First-principles data

La2S2Se in No. 164 was studied in HSE06+D3(BJ), where its calculated band gap equals 2.41 eV. ordered Zr0.5Ti0.5O2 in No. 115 (under 5 GPa) was studied in GW (G0W0 from PBE), where its calculated band gap equals 3.86 eV. Experiment gives Zr0.5Ti0.5O2 (alloy, Pbcn) at ambient pressure a band gap of 3.65 eV (diffuse reflectance at room temperature). Within HSE06@PBE, O5Ta2 in No. 65 is found to have a calculated band gap of 3.97 eV. As measured, O5Ta2 (phase not stated) has a band gap of 3.9 eV. Within rVV10, N5Ta2W3 in No. 187 (+2.4% equibiaxial strain in (0001)) is found to have a calculated band gap of 0.00 eV. Within r2SCAN, ordered W0.875Mo0.125 in No. 12 ((001) plane strained biaxially by +2.4%, remaining dimensions unchanged) is found to have a calculated band gap of 0.00 eV. Within HSE06@PBE, a sheet of GeSb2Te4 is found to have a calculated band gap of 0.72 eV. Within PBE, AuCuSn2 in No. 51 (strained +1.5% in shear between [100] and [001]) is found to have a calculated band gap of 0.00 eV. Within r2SCAN, ClILiNa in No. 160 (under 2 GPa) is found to have a calculated band gap of 4.04 eV. Within mBJ, BiLiO6Zr2 in No. 123 is found to have a calculated band gap of 3.20 eV. Within PBE, CdHfRb2S4 in No. 187 is found to have a calculated band gap of 0.00 eV. Within r2SCAN, Pb2SnTiO6 in Pmm2 is found to have a calculated band gap of 2.35 eV. corundum-type Mg4O9Ta2 was studied in r2SCAN, where its calculated band gap equals 4.79 eV.